According to LDA, xenotime-type LuPO4 has a cell volume per atom of 11 Å³ per atom. When LuPO4 (I41/amd) is measured, the volume is 11.45 Å³/atom (diffraction).